Calculated properties

| crystal | space group | system | functional | remark | computed bandgap energy [eV] | measured |
|---|---|---|---|---|---|---|
| B2 ZnTi | - | (110)-oriented surface, 6.6 Å slab | rSCAN | - | 0.00 | - |
| InAlSc2N4 | Pmm2, #25 | - | HSE06 | - | 2.41 | - |
| AlGaScN3 | Imm2, #44 | (010)-oriented surface, 8.8 Å slab | GLLB-SC | - | 3.75 | - |
| Sb4S3Te3 | Cm, #8 | - | HSE06@PBE | doubtful: the gap is so narrow that the bands may be crossed or inverted | 0.10 | - |
| As2O3 | P21/c | sheet, 2 layers | LDA | - | 3.46 | bulk As2O3 (phase not stated): band gap = 4.0 eV (approximate value) |
| AlInO3 | R3c | - | r²SCAN | - | 3.28 | - |
| Mg2ZnO3 | Cmc21 | - | HSE06@PBE | - | 4.16 | - |
| Be2PI | R3m, #160 | atomically thin sheet, 3L | HSE06 | doubtful: the gap is so narrow that the bands may be crossed or inverted | 0.12 | - |
| BN | P-6m2, #187 | atomically thin sheet, 2L | LDA | - | 4.33 | BN (P-6m2): optical gap = 5.83 eV (film, 1 layer, UV-vis absorption) |
| TaN | P-62m | (10-10) surface, 11.9 Å film | LDA | - | 0.00 | bulk TaN (ε, hexagonal, P-62m): band gap = 0 eV (a metal, no gap) |
| zinc-blende SiGe | F-43m, #216 | - | HSE06 | - | 1.11 | Si0.5Ge0.5 (alloy, amorphous): optical gap = 1.43 eV (film, hydrogenated a-Si,Ge:H, about 50 at.% Ge, magnetron sputtered, Tauc plot) |
| GdFeO3-type TiLaO3 | - | - | PBEsol | - | 0.00 | band gap = 0.2 eV (300 K, optical conductivity) |
| AlNa3P2 | Ibam, #72 | - | HSE06+D3(BJ) | - | 2.22 | - |
| CdCl2 | P-4m2, #115 | - | PBE0@PBE | - | 5.03 | CdCl2 (R-3m): band gap = 6.4 eV (single crystal, near-normal-incidence reflectance) |
| GeSiO4 | C2, #5 | - | HSE06@PBE | - | 6.37 | - |
| Sn2Pd2TiZr | P-4m2, #115 | - | r2SCANh | - | 0.95 | - |